Calculations on TaNb (space group P4/mmm) with PET-OMat-S (machine-learned potential) yield an energy relative to the P4/nmm order with 25% unlike pairs of 4.619 meV/atom.

With PBE+U, we obtain for As4Ni3O14 (space group P-1) a lattice constant a of 5.005 Å, a lattice constant b of 7.477 Å and a lattice constant c of 8.210 Å.

With LAK, we obtain for BiKO6Sn2 (space group Fm-3m) an electron effective mass of 0.31 electron masses.

Calculations on Fe2Th (space group Fd-3m) (under an applied pressure of 12 GPa) with r²SCAN+rVV10 yield a volume of 15.6 Å³ per atom. As measured, Fe2Th (I4/mmm) at ambient pressure has a volume of 26.69 Å³/atom (diffraction).

Calculations on AlN (space group F-43m) (+2.25% equibiaxial strain in (111), other strain components zero) with DFT (PBE) yield an energy relative to the unstrained cell of 16.20 meV/atom and a mean in-plane stress, positive in tension of 10.29 GPa.

With PET-OMat-S (machine-learned potential), we obtain for a two-dimensional structure of Pt3Te2 (in-plane ε_xx = ε_yy = -1%) an energy relative to the unstrained cell of 3.062 meV/atom and a mean in-plane stress, positive in tension of -1.948 N/m.

With DFT (PBE), we obtain for Al2NbO6Sr (space group R32) a volume of 10.5 Å³ per atom.

With DFT (PBEsol), we obtain for brannerite-type CuO6V2 (space group C2/m) (remark: doubtful) a volume of 10.5 Å³ per atom.

Calculations on In3PAsSb (space group Imm2) with HSE06 hybrid DFT yield a theoretical band gap of 0.40 eV.

With DFT (PBE), we obtain for AgAuO8Re2 (space group I-4) (remark: doubtful: it includes the strain energy of another functional's geometry) a formation energy of -1.15 eV per atom.

Calculations on cristobalite-type BPO4 (space group I-4) (+2.25% biaxial strain in the (001) plane, other dimensions held) with DFT (PBEsol) yield a theoretical smallest direct gap of 7.287 eV.

Calculations on AuNi4In3 (space group P-6m2) with DFT-LDA (remark: doubtful: it includes the strain energy of another functional's geometry) yield a formation energy of 0.35 eV per atom.

With DFT (PBE), we obtain for CuFOSr (space group P4/nmm) a formation energy of -1.99 eV per atom.

With DFT (PBEsol), we obtain for AlGaS6Sc2 (space group R3) (-1% [0001] uniaxial strain) a theoretical band gap of 1.40 eV.

Calculations on Pb3Si (space group R3m) with DFT (PBE) yield a formation energy of 0.39 eV per atom.

With PET-MAD-S 1.6 (machine-learned potential), we obtain for Cd3Hg5S8 (space group P3m1) an elastic constant C44 of 10.62 GPa.

Calculations on CuS2Sb (space group R-3m) with DFT (PBE) yield a formation energy of -0.09 eV per atom. In experiments on CuS2Sb (Pnma), the formation enthalpy is -126.9 kJ/mol (powder, 298 K, EMF with a Cu+ solid electrolyte).

Calculations on GePt3Si (space group Cmcm) (under biaxial strain of -2% in the (001) plane) with r2SCAN meta-GGA yield a mean in-plane stress, positive in tension of -3.956 GPa.

Calculations on Ga4InN5 (space group R-3m) with MACE-MPA-0 (machine-learned potential) yield a volume of 10.3 Å³ per atom.

With r2SCAN meta-GGA, we obtain for MAX-phase CGaNb2 a bulk modulus of 189 GPa.

With DFT-LDA, we obtain for 10H-ZnS (space group P63mc) (-0.8% biaxial strain in the (0001) plane) a hole mass (harmonic mean over directions) of 0.414 m_e. Experimentally, unstrained ZnS (phase not stated) has a hole mass of 0.58 m_e (300 K, zincblende and wurtzite not distinguished).

With GFN1-xTB (tight binding), we obtain for CGe4Si3Sn2 (space group Imm2) a volume of 21.7 Å³ per atom.

Calculations on C6Hf5Nb (space group C2/m) (under biaxial strain of +1% in the (001) plane) with r2SCAN meta-GGA yield a longest distance from C to its first shell of neighbours of 2.345 Å and a strain normal to the (001) plane of -0.484 %.

Calculations on Ge2HfTi (space group Pmma) (under biaxial strain of +0.75% in the (001) plane) with DFT (PBE) yield a longest distance from Hf to its first shell of neighbours of 2.722 Å and a strain normal to the (001) plane of -0.825 %.

Calculations on alpha-NiS (space group P63/mmc) (-0.75% uniaxial strain along [1-100]) with DFT (PBE) yield a density of states within about 0.2 eV of the Fermi level of 0.661 states/eV per atom, a mean Fermi velocity of 3.306 10⁵ m/s, an energy relative to the unstrained cell of 0.132 meV/atom and a uniaxial stress, positive in tension of -0.514 GPa.

Calculations on Sc4Se3Te3 (space group Cm) with DFT-LDA yield a density of states at the Fermi level of 0.153 states/eV per atom.

Calculations on AgNi3In2 (space group P-6m2) with DFT (PBEsol) yield a density of states within about 0.2 eV of the Fermi level of 0.587 states/eV per atom.

With WC, we obtain for BiAlO3 (space group Pmm2) (at 12 GPa) a density of states within about 0.2 eV of the Fermi level of 0.365 states/eV per atom.

With DFT (PBE), we obtain for Al2AsB2P3 (space group Amm2) (remark: doubtful) an electron effective mass of 0.51 electron masses.

With PBE+D3(BJ), we obtain for AlB3N2P2 (space group P3m1) a formation energy of -0.32 eV per atom.

With PBE+D3(BJ), we obtain for BrCu2Sb (space group P3m1) (under an applied pressure of 1 GPa) a change in volume of -2.672 %.

Calculations on BaS6SnTi2 (space group P4/mmm) (under an applied pressure of 1 GPa) with DFT (PBE) yield a volume of 21.7 Å³ per atom.